Q: What does r2SCAN+rVV10 give for wurtzite GaAs [P63mc]?
A: The atomic volume is 22.5 Å³ per atom.
Measurements on GaAs (F-43m) find a volume of 22.59 Å³/atom (diffraction).

Q: What does r2SCAN give for GaSi [R-3m]?
A: The atomic volume is 21.6 Å³ per atom.

Q: What does r2SCAN give for Cu3VO4 [C2/c]?
A: The atomic volume is 11.4 Å³ per atom.

Task: estimate the r2SCAN+U+rVV10 result for TiNb3O6 [R-3].
Answer: atomic volume 13.0 Å³ per atom

Task: estimate the r2SCAN result for Mg3Mn2Al3 [P4/mmm].
Answer: atomic volume 17.0 Å³ per atom

Q: What does r2SCAN give for Ca3LaAlAs4 [P21/c]?
A: The atomic volume is 26.2 Å³ per atom.

Q: What does r2SCAN give for LiMg8Zn4Ta7N20 [P1]?
A: The atomic volume is 13.0 Å³ per atom.

Q: What does r2SCAN give for ScHfSi [P4/nmm]?
A: The atomic volume is 20.1 Å³ per atom.

Task: estimate the r2SCAN result for YRh6H12 [R-3].
Answer: atomic volume 8.0 Å³ per atom

Q: What does r2SCAN give for CaSn(CO3)2 [P-1]?
A: The atomic volume is 13.1 Å³ per atom.

Q: What does r2SCAN+rVV10 give for AsTeCl [Pnma]?
A: The atomic volume is 26.8 Å³ per atom.

Task: estimate the r2SCAN result for CoAl2Si [P21/c].
Answer: atomic volume 13.4 Å³ per atom